{"compound": "cubic MoRu2Zn", "space_group": "Fm-3m", "method": "HSEsol", "average DOS within approximately ±0.2 eV of the Fermi level [states/eV per atom]": 0.119, "modulus of rigidity (Hill average) [GPa]": 128.6, "VRH Young's modulus [GPa]": 336.5, "elastic modulus C11 [GPa]": 440.5, "elastic modulus C12 [GPa]": 219.1, "elastic modulus C44 [GPa]": 142.1}
{"compound": "LuNi2 Laves phase", "system": "lattice parameters set to PuNi2 values", "method": "PBEsol", "net magnetization [Bohr magnetons per atom]": 0.0}
{"compound": "tetragonal Pt4Cu2InGa", "space_group": "I4/mmm", "method": "rev-vdW-DF2", "volume per atom [Å³/atom]": 15}
{"compound": "trigonal NbCo2NiSi5", "space_group": "P3m1", "method": "LDA", "remark": "doubtful: it includes the strain energy of another functional's geometry", "E_form [eV/atom]": -0.6}
{"compound": "trigonal AlSiO3", "space_group": "P-31m", "system": "biaxially strained by +1.5% in the (0001) plane, cell otherwise fixed", "method": "r2SCAN0", "calculated smallest direct gap [eV]": 8.034}
{"compound": "tetragonal CoGe2", "space_group": "I4/mcm", "method": "r2SCAN", "a-axis length [Å]": 5.708, "c-axis lattice parameter [Å]": 5.035, "volumetric mass density [g/cm^3]": 8.268, "mean nearest-neighbor separation [Å]": 2.488, "minimum Co–neighbor distance d_min [Å]": 2.488, "lab value": "CoGe2 (face-centered orthorhombic): density = 7.5 g/cm³"}
{"compound": "Sc2Ti2BiSb", "space_group": "Cmmm", "method": "PBEsol", "average DOS within approximately ±0.4 eV of the Fermi level [states/eV per atom]": 1.116, "highest zone-center phonon frequency of the computed cell [cm⁻¹]": 264.7, "ΔE relative to the I4mm configuration [meV per atom]": 1.935}
{"compound": "BaSiO3", "space_group": "R-3m", "system": "-0.75% biaxial strain in the (0001) plane", "method": "HSE06+BSE", "index of refraction at 589 nm (excitons included)": 1.973, "lab value": "unstrained BaSiO3 (P212121): refractive index = 1.67"}
{"compound": "tetragonal BaMgCu", "space_group": "P4/nmm", "system": "under biaxial strain of -2% in the (001) plane", "method": "PBEsol", "remark": "doubtful", "strain energy [meV per atom]": 1.154}
{"compound": "tetragonal Fe7Ga", "space_group": "I4/mmm", "system": "lattice parameters set to Fe7Sn values", "method": "TPSS", "average DOS within approximately ±0.2 eV of the Fermi level [states/eV per atom]": 0.585, "DOS spin polarization near E_F [%]": -31.25, "largest on-site spin moment [μB]": 2.498}
{"compound": "tetragonal Sr2Ca2Sb2Se", "space_group": "I4/mmm", "system": "lattice parameters set to Sr2Ca2Sb2S values", "method": "HSE06", "calculated band gap E_g [eV]": 1.3}
{"compound": "TiNi2Al5", "space_group": "I4/mmm", "method": "EAM (force field)", "remark": "doubtful: it relaxed to a cell whose proportions differ from the given one's by over 8%; without LO-TO splitting", "highest Γ-point phonon frequency [cm⁻¹]": 297}
{"compound": "ZnIn3AsSe4", "space_group": "P1", "system": "P1 order with 44% unlike pairs", "method": "GW (G0W0 from r2SCAN)", "calculated band gap E_g [eV]": 1.7}
{"compound": "tetragonal Mn3Co4Pt", "space_group": "P-4m2", "system": "shear strain of +4.5% between the [100] and [001] directions", "method": "MN15-L", "remark": "doubtful", "net magnetization [Bohr magnetons per atom]": 0.3}
{"compound": "tetragonal Co5Ga4Al", "space_group": "P4/mmm", "system": "ε_[110] = -0.75%, uniaxial", "method": "PET-OMat-S (machine-learned potential)", "volume per atom [Å³/atom]": 12}
{"compound": "hexagonal LuAgSi", "space_group": "P-62m", "method": "LDA", "remark": "doubtful: it includes the strain energy of another functional's geometry", "E_form [eV/atom]": -0.6}
{"compound": "Al7P6Sb", "space_group": "Cm", "system": "at 0.5 GPa", "method": "HSE06", "calculated band gap E_g [eV]": 1.2}
{"compound": "Nb7Ge", "space_group": "Pm-3", "method": "HSE06", "E_form [eV/atom]": -0.2}
{"compound": "tetragonal Cs2CrOBr5", "space_group": "I4mm", "method": "HSE06", "largest on-site spin moment [μB]": 1.751}
{"compound": "tetragonal RuCoIr6", "space_group": "P4/mmm", "system": "10 GPa", "method": "LDA", "average DOS within approximately ±0.2 eV of the Fermi level [states/eV per atom]": 1.098}
{"compound": "orthorhombic AlOBr", "space_group": "Pmmn", "method": "MS1", "calculated smallest direct gap [eV]": 5.530}
{"compound": "monoclinic YInCu2Te4", "space_group": "P2/m", "method": "MACE-MPA-0+D3(BJ) (machine-learned potential)", "E_form [eV/atom]": -0.4}
{"compound": "Ti3Al", "space_group": "Pm-3n", "method": "r2SCAN", "modulus of rigidity (Hill average) [GPa]": 57.95, "VRH Young's modulus [GPa]": 149.3, "elastic modulus C11 [GPa]": 203.8, "elastic modulus C12 [GPa]": 74.30, "elastic modulus C44 [GPa]": 53.82, "ν_VRH": 0.288, "lab value": "Ti3Al (P63/mmc): shear modulus = 59 GPa, Poisson's ratio = 0.31 (polycrystal, 298 K); Ti3Al (α2, P63/mmc): Young's modulus = 145 GPa"}
{"compound": "triclinic Cu2ZnPbS2Se2", "space_group": "P1", "method": "PET-OMat-S (machine-learned potential)", "remark": "without LO-TO splitting", "highest Γ-point phonon frequency [cm⁻¹]": 290}